First-principles data

Ta5VN6 [P-6] was studied in r2SCAN, where its volume equals 11.1 Å³ per atom.
LuScSi2O7 [C2] (+0.8% biaxial strain in the (010) plane) was studied in PBEsol, where its energy relative to the unstrained cell equals 1.146 meV/atom and its mean in-plane stress, positive in tension equals 2.154 GPa.
Within PBE, GaAlO3 [#148] (under uniaxial strain of +2.4% in the [0001] direction) (remark: doubtful) is found to have a hole mass (harmonic mean over directions) of 1.644 m_e.
CoZnO2 [P3m1] (-1.2% biaxial strain in the (0001) plane) was studied in PBEsol, where its strain normal to the (0001) plane equals 1.217 %.
ordered In0.5Al0.5P [#156] was studied in optB88-vdW, where its calculated band gap equals 1.19 eV. In experiments on In0.5Al0.5P (zincblende random alloy, F-43m), the smallest direct gap is 2.6 eV (film, low-temperature optical absorption).
A sheet of BN was studied in PBEsol, where its electron affinity equals 1.25 eV.
SnSiTe2F2 [#31] was studied in LDA, where its energy of formation equals -1.25 eV per atom.
In2SiF6 [#225] was studied in PBE0@PBE, where its calculated band gap equals 5.40 eV.
full-Heusler FeCo2Si was studied in PBE, where its volume equals 11.2 Å³ per atom.
Within PBEsol, a two-dimensional (2D) nanosheet of ordered Sn0.5Ge0.5Te (+1% in-plane biaxial strain) is found to have a lowest optical phonon at the zone centre (negative if imaginary) of 45.69 cm⁻¹.
AuAg2In3 [#38] (under uniaxial strain of +1% in the [100] direction) was studied in LDA, where its lattice constant a equals 4.450 Å, its lattice constant b equals 3.262 Å, its lattice constant c equals 16.00 Å, its density equals 10.83 g/cm³, its mean distance to the nearest neighbour equals 2.859 Å and its shortest distance from Au to its first shell of neighbours equals 2.848 Å.
LaNbO3 [#221] was studied in PBEsol, where its volume equals 13.0 Å³ per atom.
Within PBE, BaPbSn2O6 [Pmm2] (at 4 GPa) is found to have a calculated band gap of 0.95 eV.
Within RPBE, a two-dimensional (2D) nanosheet of Si (remark: without LO-TO splitting) is found to have a top optical phonon of 576 cm⁻¹.
In2GaP3 [#156] (+0.5% equibiaxial strain in (0001)) was studied in HSE06@PBE, where its calculated band gap equals 1.28 eV.
ordered Hf0.25Ti0.75O2 [#3] was studied in PBEsol, where its volume equals 10.6 Å³ per atom.